| Crystal | Space group | System | Functional | Remark | Result | experiment |
|---|---|---|---|---|---|---|
| 2H-WTe2 | P63/mmc | - | LDA | without LO-TO splitting | highest-frequency Γ mode without LO–TO splitting 246 cm⁻¹ | - |
| CdZn4Se5 | I-4m2 | - | PBEsol | - | atomic volume 23.5 Å^3/atom | - |
| WNb | #221 | under an applied pressure of 8 GPa | PBEsol | without LO-TO splitting | highest-frequency Γ mode without LO–TO splitting 250 cm⁻¹ | - |
| Mg3Cd4O7 | #160 | - | MACE-MPA-0 (machine-learned potential) | - | softest optical mode frequency at q = 0 (negative if unstable) 25.01 cm⁻¹ | - |
| cubic diamond (C) | - | shear strain of +1.8% between the [110] and [001] directions | PBE+D4 | - | ⟨ε∞⟩ 5.837; direction-averaged n(0) 2.416 | unstrained C (Fd-3m): electronic permittivity 5.7, refractive index 2.418 (at 589 nm) |
| TiMoN | #119 | +2% [001] uniaxial strain | r²SCAN | - | DOS near EF (about ±0.2 eV) 0.555 states/eV per atom | - |
| PdNi3 | #65 | - | PBE | doubtful: it includes the strain energy of another functional's geometry | heat of formation 0.07 eV per atom | - |
| Nb2SiN | #123 | shear strain of +2.25% between the [110] and [001] directions | PBE | - | DOS near EF (about ±0.2 eV) 0.619 states/eV per atom; average vF 5.420 10⁵ m/s; E_strained − E_unstrained 1.449 meV/atom; shear stress σs 1.492 GPa | - |
| Sc2InHf2N5 | #166 | - | LDA | - | calculated Eg 0.41 eV | - |
| TiNb3Co8 | #115 | - | MACE-MPA-0 (machine-learned potential) | - | atomic volume 12.7 Å^3/atom | - |
| Cd4S3Se | #6 | - | rVV10 | doubtful: it includes the strain energy of another functional's geometry | heat of formation -0.68 eV per atom | - |
| CsPbClBr2 | #123 | - | LDA | - | calculated Eg 1.16 eV | CsPbClBr2 (phase not stated): band gap 2.57 eV (polycrystal) |